DFT-HSE06 predicts that Co4GeC13O13 (P-1, triclinic) has a computed E_g of 3.18 eV.

DFT-r2SCAN gives ReOs3Ir3 (R3m, rhombohedral) a computed E_g of 0.00 eV.

HSE06+D3 predicts that PtSnGe2As4 (I-42m, tetragonal) has a computed E_g of 0.00 eV.

DFT-HSE06 gives KSrCaYTe4 (P2/m, monoclinic) a computed E_g of 2.15 eV.

Experimentally, Ca2ZnN2 (I4/mmm) has a band gap of 1.6 eV (crystalline Ca2ZnN2, powder). HSEsol gives Ca2ZnN2 (I4/mmm, tetragonal) a computed E_g of 1.60 eV.

DFT-r2SCAN predicts that AgZn6AlTe2S6 (Pmn21, orthorhombic) has a computed E_g of 2.12 eV.

HSE06+D3 gives LiMgInTe3 (C2221, orthorhombic) a computed E_g of 2.59 eV.

DFT-r2SCAN gives Y2Zn3N4 (P21/m) a computed E_g of 1.86 eV.

DFT-HSE06 gives CsAsO3 (Pbcm, orthorhombic) a computed E_g of 5.12 eV.

HSEsol predicts that Cs17Pr18AuS36 (P3m1, trigonal) (remark: 4f levels left out) has a computed E_g of 2.83 eV.

DFT-HSE06 gives KAl(CN2)2 (P-4n2, tetragonal) a computed E_g of 4.78 eV.

r2SCAN+rVV10 gives LiBiSe2 (P-3m1) a computed E_g of 1.39 eV.

DFT-HSE06 predicts that BiAlSn6O16 (Cm, monoclinic) has a computed E_g of 1.82 eV.

G0W0 with spin-orbit coupling gives Cs2Mo2O7 (P-1, triclinic) a computed E_g of 7.08 eV.

r2SCAN+rVV10 gives Sr3Hg9TeS11 (C2, monoclinic) a computed E_g of 1.26 eV.

In experiments on NaInS2 (R-3m), the band gap is 2.3 eV. evGW0 predicts that NaInS2 (R-3m, rhombohedral) has a computed E_g of 3.52 eV.

DFT-HSE06 gives Al2Si2O7 (C2/m, monoclinic) a computed E_g of 7.35 eV.

DFT-HSE06 gives MgAlTe2I (I-42d, tetragonal) a computed E_g of 2.64 eV.

DFT-HSE06 predicts that HgBrCl (Pnma, orthorhombic) has a computed E_g of 3.50 eV.

G0W0 with spin-orbit coupling predicts that Ba6AsH6I3 (R-3m, rhombohedral) has a computed E_g of 2.39 eV.

DFT-HSE06 gives TlTaF8 (Fmm2, orthorhombic) a computed E_g of 5.46 eV.

DFT-HSE06 predicts that Ni3Ga3Al (R3m) has a computed E_g of 0.00 eV.

DFT-HSE06 predicts that Zn5SbO7F (Imm2, orthorhombic) has a computed E_g of 3.11 eV.

DFT-HSE06 predicts that Mo3Sb2O12 (Pbcn, orthorhombic) has a computed E_g of 3.79 eV.